DFT results

Calculations on Au4P4PbSn in No. 38 (at 2 gigapascals) with GGA-PBE yield a volume per atom of 20.9 Å^3/atom.
Calculations on CsW2O6 in Fd-3m (+2% biaxial strain in the (001) plane) with GGA-PBE yield a volume per atom of 16.2 Å^3/atom.
Calculations on AuCuIn2Sn4 in No. 164 ((10-10) plane strained biaxially by -1.6%) with GGA-PBEsol yield a volume per atom of 24.1 Å^3/atom.
Calculations on SnO2 in P6422 with rigid-ion Morse (force field) yield a volume per atom of 24.0 Å^3/atom. In experiments on SnO2 (P42/mnm), the volume is 11.97 Å³/atom (diffraction).
With MACE-MPA-0 (machine-learned potential), we obtain for Bi2FeO6Ru in No. 146 ((0001) plane strained biaxially by +2%) a volume per atom of 13.3 Å^3/atom.
With PET-MAD-S 1.6 (machine-learned potential), we obtain for AuInSe2 in No. 156 a volume per atom of 28.1 Å^3/atom.
Calculations on CaMgO2 in No. 227 with GGA-PBE yield a volume per atom of 11.8 Å^3/atom.
Calculations on GeRu in No. 221 with LDA yield a volume per atom of 13.2 Å^3/atom.